Computed values

When Ni8Si2P (No. 71) is calculated with DFT (r2SCAN), the 3d-projected electron count per Ni site in the occupied bands is 8.9, the barycentre of the filled part of the Ni 3d band referenced to the Fermi energy is -2.23 eV, the 3p-projected electron count per Si site in the occupied bands is 3.2, the barycentre of the filled part of the Si 3p band referenced to the Fermi energy is -4.91 eV, the 3p-projected electron count per P site in the occupied bands is 3.7 and the barycentre of the filled part of the P 3p band referenced to the Fermi energy is -6.03 eV.

We ran DFT (r2SCAN) on spodiosite-type Ca2AsO4Cl and found that its V/N is 15.4 A^3/atom. As measured, Ca2AsO4Cl (Pbcm) has a volume of 15.52 Å³/atom (diffraction).

When IrRuFe14 (No. 65) is calculated with DFT (r2SCAN), the electric field gradient V_zz at Ru is 3.37 ×10²¹ V/m², the Ru-site field-gradient asymmetry parameter is 0.30, the modulus of the ruthenium nuclear quadrupole coupling e²Qq/h is 37.5 MHz and the highest-frequency Ru NQR line is 11.0 MHz.

We ran DFT (r2SCAN) on LiMg2RuH7 (P63/mmc) and found that its mean atoms-in-molecules (AIM) basin volume for Li is 3.8 Å3, its mean atoms-in-molecules (AIM) basin volume for Mg is 5.7 Å3, its mean atoms-in-molecules (AIM) basin volume for Ru is 18.2 Å3 and its mean atoms-in-molecules (AIM) basin volume for H is 9.6 Å3.

We ran hybrid DFT (HSE06) on SnHgCa (No. 194) and found that its theoretical band gap is 0.00 eV.

We ran DFT (r2SCAN) on AlSr3SbO7 (No. 107) and found that its m*_DOS (electrons) is 0.60 m0, its effective density of states at the conduction band edge at room temperature is 1.2e+19 cm⁻³, its ΔE to next CB is 2.43 eV, its hole effective mass is 1.4 m0, its hole DOS mass m_dh is 2.4 m0 and its valence-band effective DOS at room temperature is 9.3e+19 cm⁻³.

When 99Ru Mössbauer spectroscopy of GaIrRuV (No. 216) is calculated with DFT (r2SCAN), the Ru isomer shift relative to Ru metal is -0.42 mm/s and the electric quadrupole interaction parameter eQV_zz for ruthenium is 0.00 mm/s.

We ran r2SCAN+rVV10 on CuBiTe2 (No. 62) and found that its modulus of the copper nuclear quadrupole coupling e²Qq/h is 2.76 MHz and its highest-frequency Cu NQR line is 1.43 MHz.

When Tm6ReO12 (R-3) is calculated with DFT (r2SCAN), the stiffness matrix element C15 is 20.3 GPa.

We ran DFT (r2SCAN) on strontium pyrotantalate (No. 227) and found that its NN Ta–O separation is 1.99 Å and its NN Sr–O separation is 2.30 Å.

When CrTaB3 (No. 63) is calculated with DFT (r2SCAN), the electric field gradient V_zz at Ta is 10.6 ×10²¹ V/m², the Ta-site field-gradient asymmetry parameter is 0.58, the modulus of the tantalum nuclear quadrupole coupling e²Qq/h is 814 MHz, the highest-frequency Ta NQR line is 168 MHz, the electric field gradient V_zz at Cr is 2.37 ×10²¹ V/m² and the Cr-site field-gradient asymmetry parameter is 0.90.

When Ir2CaB2 (No. 70) is calculated with DFT (r2SCAN), the 5d-projected electron count per Ir site in the occupied bands is 8.0, the barycentre of the filled part of the Ir 5d band referenced to the Fermi energy is -3.84 eV, the 2p-projected electron count per B site in the occupied bands is 2.6 and the barycentre of the filled part of the B 2p band referenced to the Fermi energy is -4.32 eV.

When CrMgF5 (No. 15) is calculated with r2SCAN+U shifted to the HSE06 gap, the direct absorption onset at α = 1 μm⁻¹ is 5.60 eV, the theoretical absorption onset relative to the band gap is 0.76 eV, the direct absorption onset at α = 10 μm⁻¹ is 8.36 eV, the α_dir(589 nm) is 0.00 per μm and the ideal solar cell efficiency η (thickness L = 0.5 μm, direct absorption) is 0.0 %.

We ran r2SCAN+rVV10 on Sn4InSe5 (No. 71) and found that its 4p-projected electron count per Se site in the occupied bands is 4.5 and its barycentre of the filled part of the Se 4p band referenced to the Fermi energy is -3.53 eV.

When RhAuF6 (No. 148) is calculated with DFT (r2SCAN), the incompressibility is 45 GPa.

We ran DFT (r2SCAN) on OsCuF7 (No. 74) and found that its V/N is 15.1 A^3/atom.